First-principles data

With GGA-PBEsol, we obtain for diamond-cubic Ge [Fd-3m] a Hill shear modulus of 47.71 GPa, a Young's modulus (Voigt–Reuss–Hill average) of 115.7 GPa, a C11 of 114.1 GPa, a C12 of 43.64 GPa, a C44 of 58.45 GPa and a Poisson's ratio νH in the Hill approximation of 0.213. When it is measured, the shear modulus is 54.8 GPa, the Young's modulus is 132 GPa, the C11 is 129 GPa (single crystal, 300 K), the C12 is 48.23 GPa (single crystal, 298 K), the C44 is 67 GPa (single crystal, 293 K, ultrasonic) and the Poisson's ratio is 0.26 (296 K).

Calculations on In2Al2SbAs3 [R3m, no. 160] with PET-OMAD-S (machine-learned potential) yield a Hill shear modulus of 27.82 GPa, a Young's modulus (Voigt–Reuss–Hill average) of 71.22 GPa, a C11 of 96.42 GPa, a C12 of 34.48 GPa, a C13 of 29.42 GPa and a C33 of 105.9 GPa.

With GGA-PBE, we obtain for ZrSiN2O [P21, no. 4] a Hill shear modulus of 39.13 GPa, a Young's modulus (Voigt–Reuss–Hill average) of 101.9 GPa, a Poisson's ratio νH in the Hill approximation of 0.302, an aggregate compressional wave velocity VP of 6.393 km/s and a polycrystalline shear wave velocity of 3.406 km/s.

Calculations on CoRu3Si8 [Pmmm, no. 47] with MACE-MPA-0 (machine-learned potential) (remark: doubtful: it relaxed to a cell whose proportions differ from the given one's by over 8%) yield a Hill shear modulus of 55.60 GPa, a Young's modulus (Voigt–Reuss–Hill average) of 150.8 GPa, a Poisson's ratio νH in the Hill approximation of 0.356, an aggregate compressional wave velocity VP of 6.640 km/s, a polycrystalline shear wave velocity of 3.139 km/s and a Debye temperature (elastic) of 432.3 K.

With GGA-PBEsol, we obtain for B1 YN a Hill shear modulus of 128.9 GPa, a Young's modulus (Voigt–Reuss–Hill average) of 309.0 GPa, a C11 of 348.5 GPa, a C12 of 82.30 GPa and a C44 of 126.1 GPa.

With GGA-PBEsol, we obtain for NbN [Fm-3m, no. 225] a Hill shear modulus of 136.0 GPa, a Young's modulus (Voigt–Reuss–Hill average) of 359.4 GPa, a C11 of 712.3 GPa, a C12 of 146.3 GPa, a C44 of 79.24 GPa and a Poisson's ratio νH in the Hill approximation of 0.321. In the lab, NbN (Fm-3m) shows a shear modulus of 165 GPa (Voigt average of elastic constants measured by neutron scattering), a Young's modulus of 400 GPa (sound velocity), a C11 of 608 GPa (295 K, neutron scattering), a C12 of 134 GPa (295 K, neutron scattering), a C44 of 117 GPa (295 K, neutron scattering) and a Poisson's ratio of 0.26 (sound velocity).

With MACE-MPA-0+D3(BJ) (machine-learned potential), we obtain for ScInN2 [R-3m] a Hill shear modulus of 108.2 GPa, a Young's modulus (Voigt–Reuss–Hill average) of 270.8 GPa, a C11 of 372.3 GPa, a C12 of 126.8 GPa, a C13 of 89.48 GPa and a C33 of 296.5 GPa.

Calculations on Al3P2As [P3m1, no. 156] with PET-OMAD-S (machine-learned potential) yield a Hill shear modulus of 40.09 GPa, a Young's modulus (Voigt–Reuss–Hill average) of 102.7 GPa, a C11 of 140.3 GPa, a C12 of 52.10 GPa, a C13 of 42.14 GPa and a C33 of 147.6 GPa.

Calculations on Mg2SnSiO6 [R3, no. 146] with PBE+D3(BJ) yield a Hill shear modulus of 95.69 GPa, a Young's modulus (Voigt–Reuss–Hill average) of 240.5 GPa, a C11 of 346.4 GPa, a C12 of 133.0 GPa and a C13 of 73.55 GPa.

With GFN1-xTB (tight binding), we obtain for face-centered cubic Ag a Hill shear modulus of 21.01 GPa, a Young's modulus (Voigt–Reuss–Hill average) of 59.33 GPa, a C11 of 129.8 GPa, a C12 of 103.6 GPa, a C44 of 28.87 GPa and a Poisson's ratio νH in the Hill approximation of 0.412. Experimentally, it has a shear modulus of 30.3 GPa (fcc), a Young's modulus of 78 GPa (approximate), a C11 of 122 GPa (cubic, single crystal, 298 K, adiabatic), a C12 of 89.7 GPa (single crystal, 293 K, isothermal), a C44 of 46 GPa (cubic, single crystal, 298 K) and a Poisson's ratio of 0.37 (polycrystal, 295 K).

With MACE-MPA-0 (machine-learned potential), we obtain for Pb3HfZrNbO9 [P3m1, no. 156] a Hill shear modulus of 35.47 GPa, a Young's modulus (Voigt–Reuss–Hill average) of 96.96 GPa, a C11 of 206.5 GPa, a C12 of 97.76 GPa, a C13 of 81.14 GPa and a C33 of 167.2 GPa.

With PET-OMAD-S+D3(BJ) (machine-learned potential), we obtain for InGaS2 [P63mc, no. 186] a Hill shear modulus of 21.68 GPa, a Young's modulus (Voigt–Reuss–Hill average) of 55.36 GPa, a C11 of 95.66 GPa, a C12 of 34.54 GPa, a C13 of 18.07 GPa and a C33 of 57.00 GPa.

With MACE-MPA-0+D3(BJ) (machine-learned potential), we obtain for NbP [I41md] a Hill shear modulus of 122.2 GPa, a Young's modulus (Voigt–Reuss–Hill average) of 316.7 GPa, a C11 of 443.2 GPa, a C12 of 199.5 GPa, a C13 of 178.4 GPa and a C33 of 350.9 GPa. In experiments on NbP (I41md), the C11 is 350 GPa (tetragonal non-centrosymmetric, single crystal, 77 K, ultrasound pulse-echo) and the C33 is 280 GPa (tetragonal, 1.8 K, ultrasound pulse-echo with density).

With Stillinger-Weber (force field), we obtain for CdZnS2 [P-4m2, no. 115] (on the lattice of CdZnSe2) a Hill shear modulus of 36.21 GPa, a Young's modulus (Voigt–Reuss–Hill average) of 88.32 GPa, a C11 of 106.9 GPa, a C12 of 20.16 GPa, a C13 of 32.42 GPa and a C33 of 88.45 GPa.

Calculations on diamond cubic Sn with GFN1-xTB (tight binding) yield a Hill shear modulus of 16.70 GPa, a Young's modulus (Voigt–Reuss–Hill average) of 45.77 GPa, a C11 of 74.68 GPa, a C12 of 50.80 GPa, a C44 of 20.92 GPa and a Poisson's ratio νH in the Hill approximation of 0.370. Experimentally, Sn (Fd-3m) has a C11 of 69 GPa (inelastic neutron scattering), a C12 of 29.3 GPa (inelastic neutron scattering) and a C44 of 36.2 GPa (semiconducting form). Experimentally, Sn (I41/amd) has a Poisson's ratio of 0.33 (293 K, annealed). Experimentally, Sn (tetragonal, I41/amd) has a shear modulus of 18.4 GPa. Experimentally, Sn (β, I41/amd) has a Young's modulus of 54 GPa.

Calculations on Sn3Ge7 [R3m, no. 160] with PET-OMat-S (machine-learned potential) yield a Hill shear modulus of 26.95 GPa, a Young's modulus (Voigt–Reuss–Hill average) of 67.82 GPa, a C11 of 83.42 GPa, a C12 of 27.28 GPa, a C13 of 26.01 GPa and a C33 of 95.97 GPa.

With PET-OMat-S (machine-learned potential), we obtain for Mn3FeCo12 [P4/mmm] a Hill shear modulus of 148.2 GPa, a Young's modulus (Voigt–Reuss–Hill average) of 334.4 GPa, a C11 of 266.5 GPa, a C12 of 101.1 GPa, a C13 of 91.10 GPa and a C33 of 251.5 GPa.

Calculations on RbLaSn2O6 [P4/mmm, no. 123] with SevenNet-l3i5 (machine-learned potential) yield a Hill shear modulus of 83.83 GPa, a Young's modulus (Voigt–Reuss–Hill average) of 210.7 GPa, a C11 of 260.7 GPa, a C12 of 80.61 GPa, a C13 of 84.47 GPa and a C33 of 281.1 GPa.

Calculations on WTiO4 [Cmmm] with PET-MAD-S 1.6 (machine-learned potential) yield a Hill shear modulus of 89.25 GPa and a Young's modulus (Voigt–Reuss–Hill average) of 238.4 GPa.

Calculations on B1 InN (on the lattice of HfN) with GGA-PBE yield a Hill shear modulus of 132.9 GPa, a Young's modulus (Voigt–Reuss–Hill average) of 341.4 GPa, a C11 of 442.4 GPa, a C12 of 175.6 GPa and a C44 of 132.5 GPa.

Calculations on CdZn5Te6 [P3m1, no. 156] with Stillinger-Weber (force field) yield a Hill shear modulus of 20.34 GPa, a Young's modulus (Voigt–Reuss–Hill average) of 53.77 GPa, a C11 of 81.97 GPa, a C12 of 38.13 GPa, a C13 of 33.74 GPa and a C33 of 78.04 GPa.

With MACE-MPA-0 (machine-learned potential), we obtain for LiInTe2 [Fd-3m] a Hill shear modulus of 17.12 GPa, a Young's modulus (Voigt–Reuss–Hill average) of 43.26 GPa, a max. Γ phonon freq. (computed cell) of 178.9 1/cm, an energy per atom referenced to the R-3m atomic arrangement of -3.118 meV per atom, a Poisson's ratio νH in the Hill approximation of 0.264 and an aggregate compressional wave velocity VP of 3.063 km/s.

With r²SCAN+rVV10, we obtain for MgPbO3 [R3c] a Hill shear modulus of 74.21 GPa, a Young's modulus (Voigt–Reuss–Hill average) of 188.8 GPa, a C11 of 256.8 GPa, a C12 of 108.5 GPa and a C13 of 81.67 GPa.

With SevenNet-l3i5 (machine-learned potential), we obtain for In2SbAs [P-4m2, no. 115] a Hill shear modulus of 16.13 GPa, a Young's modulus (Voigt–Reuss–Hill average) of 42.82 GPa, a C11 of 65.64 GPa, a C12 of 25.15 GPa, a C13 of 32.91 GPa and a C33 of 58.49 GPa.